* In3GaP4 in No. 8, biaxially strained by +0.75% in the (001) plane: r2SCAN harmonic average of the effective mass of holes over crystal directions 0.194 m0
* beta-germanium telluride: r2SCAN formation energy 0.00 eV per atom [lab value: GeTe (R3m): formation enthalpy = -32.64 kJ/mol (298 K)]
* CoNiAl2 in No. 123: EAM (force field) volume per atom 13.2 Å³ per atom
* MgPb3Zn2Te6 in No. 156: HSEsol theoretical band gap 0.77 eV
* GeSi5 in No. 156, biaxially strained by -2% in the (0001) plane: PBE conduction-band effective mass 0.29 m0
* Cd3In in No. 166: PBE volume per atom 23.8 Å³ per atom
* LiInCl4, sheet: PBE+D3(BJ) E_vac − E_CBM 4.67 eV
* tantalum nitride in No. 189, biaxially strained by +3% in the (0001) plane: PBEsol lattice parameter a 5.339 Å, c 2.860 Å, density ρ 13.76 g/cm3, average nearest-neighbor distance ⟨d_NN⟩ 2.115 Å, smallest first-neighbour distance of nitrogen 2.080 Å, distance from N to its farthest first-shell neighbor 2.183 Å [lab value: unstrained TaN (ε, hexagonal, P-62m): a = 5.191, c = 2.906 Å, density = 13800 kg/m³]
* WMoS4, sheet, on the lattice of WMoSe4: PBEsol average nearest-neighbor distance ⟨d_NN⟩ 2.420 Å, thickness between the outermost atoms 3.041 Å, average nearest-neighbor distance at the 3-coordinate S site 2.424 Å
* rutile tin dioxide in No. 136, biaxially strained by +1.5% in the (001) plane: PBE (remark: without LO-TO splitting) top zone-centre optical mode 682 cm⁻¹ [lab value: unstrained SnO2 (rutile (cassiterite), P42/mnm): highest zone-centre phonon = 773 cm⁻¹ (Raman)]
* HfTiN2 in P-3m1: r2SCAN (remark: doubtful) density of states N(E) averaged over approximately E_F ± 0.2 eV 0.334 states/eV per atom
* Nb2CAl MAX phase: r2SCAN formation energy -0.63 eV per atom
* CsCl-type iron monosilicide: PBEsol volume per atom 10.2 Å³ per atom
* AlBN2 in No. 25, at 4.5 GPa: LDA conduction-band effective mass 0.46 m0
* TiNb2TaC4 in P2/m, -0.8% biaxial strain in the (010) plane: PBE theoretical band gap 0.00 eV
* Sr2ZrRuO6 in I4/m: PBEsol density of states N(E) averaged over approximately E_F ± 0.2 eV 0.268 states/eV per atom, DOS spin polarization near E_F -93.96 %, max. atomic spin moment m_s 1.389 Bohr magnetons